First-principles data

Formula & Symmetry & Case & measured & Theory & Remark & Result \\
\hline
In3Ni2ZnMg3 & #189 & - & - & PBEsol+DMFT & - & largest screened d-shell local moment in the paramagnetic phase 0.017 μ_B; largest instantaneous d-electron local moment 0.928 μ_B; quasiparticle mass renormalization 1.137 \\
AlGaInYN4 & #6 & - & - & optPBE-vdW & - & volume 14 Å³/atom \\
PbMnSeTe & #99 & - & - & r2SCAN+rVV10 & not the ground state & density of states N(E) averaged over approximately EF ± 0.4 eV 0.074 states/eV per atom; spin polarization P close to the Fermi level 90.90 %; polycrystalline shear modulus in the Voigt-Reuss-Hill approximation 19.66 GPa; Young's modulus E in the Hill approximation 51.49 GPa; highest zone-center phonon frequency of the computed cell 207.1 cm-1; largest local spin magnetic moment μ_spin 4.524 μ_B \\
1T-SnSe2 & #164 & +2.25% strain applied along the [1-100] axis & unstrained SnSe2 (CdI2 type, P-3m1): smallest direct gap 1.62 eV (single crystal, 300 K, forbidden direct transitions, optical absorption edge) & GW (G₀W₀@HSE06) & - & calculated smallest direct gap 1.878 eV \\
PdSi2 & #225 & - & - & DFT-r2SCAN & - & volume 16 Å³/atom \\
zinc-blende GaN & F-43m & -1% biaxial strain in the (110) plane & unstrained GaN (P63mc): volume 11.52 Å³/atom (diffraction) & DFT-PBEsol & - & volume 11 Å³/atom \\
ZnCd5S6 & #156 & - & - & GW (G₀W₀@r2SCAN) & - & calculated band-gap energy 2.2 eV \\
NaO & #187 & - & - & r2SCAN+D3(BJ)-ATM & - & mean electronic dielectric constant ε∞ 2.421; long-wavelength index of refraction (isotropic average) 1.556; birefringence (ne − no) 0.169 \\
NiZnHf & #107 & - & - & DFT-PBEsol & - & direction-averaged ρλ 17.87 10⁻¹⁶ Ω m²; product of resistivity and electron mean free path in the ab plane 15.62 10⁻¹⁶ Ω m²; c-axis resistivity–mean free path product 25.12 10⁻¹⁶ Ω m²; Hill-averaged Poisson ratio 0.380; polycrystalline longitudinal sound velocity 4.190 km s⁻¹; transverse acoustic velocity vT in polycrystalline form 1.843 km s⁻¹ \\
LiScCaS3 & #12 & - & - & DFT-r2SCAN & - & electron effective mass m* 0.51 m_e \\
Eu2O2Se & #164 & uniaxial [11-20] strain of -3%, laterally clamped & - & DFT-r2SCAN & - & calculated band-gap energy 0.0 eV \\
BiSc2NaO6 & #146 & - & - & DFT-PBEsol & - & electron effective mass m* 0.66 m_e \\
ordered Ag5Si0.5Ge0.5 & #44 & - & - & PET-OMat-S (machine-learned potential) & - & volume 18 Å³/atom \\
MgGeAs2O8 & #12 & in the unit cell of MgGeP2O8 & - & DFT-PBEsol & - & calculated band-gap energy 2.3 eV \\
ordered Mg0.25Hg0.75O & #139 & - & - & DFT-HSE06 & - & density of states N(E) averaged over approximately EF ± 0.2 eV 0.059 states/eV per atom \\
ordered Zn0.5Hg0.5Se0.5Te0.5 & #156 & under biaxial strain of +3% in the (001) plane, other dimensions fixed & - & DFT-r2SCAN & - & lowest optical phonon frequency at Γ (imaginary shown as negative) 22.10 cm-1 \\
Sr2BiF2 & I4/mmm & - & - & DFT-HSE06 & - & incompressibility 44 GPa \\
ReNiPdSe6 & P312 & - & - & rVV10 & - & density of states N(E) averaged over approximately EF ± 0.2 eV 0.856 states/eV per atom \\
CuCo2Zr2 & #71 & - & - & DFT-r2SCAN & - & density of states N(E) averaged over approximately EF ± 0.2 eV 0.852 states/eV per atom \\
ordered In0.5Al0.5Bi & #160 & - & - & TPSS & - & density of states N(E) averaged over approximately EF ± 0.2 eV 0.051 states/eV per atom \\
Mn2Sn & P4/nmm & - & - & DFT-PBEsol & doubtful & density of states N(E) averaged over approximately EF ± 0.2 eV 0.930 states/eV per atom; spin polarization P close to the Fermi level 40.25 %; largest local spin magnetic moment μ_spin 2.632 μ_B \\
HgCs2Br & #63 & - & - & BEEF-vdW & - & volume 56 Å³/atom \\
Al3AuSc2 & #166 & - & - & DFT-PBEsol & - & bulk resistivity at room temperature 21 μΩ cm \\
CoPt2Mg & #12 & - & - & DFT-HSE06 & - & density of states N(E) averaged over approximately EF ± 0.4 eV 0.261 states/eV per atom; spin polarization P close to the Fermi level -29.64 %; largest local spin magnetic moment μ_spin 2.566 μ_B \\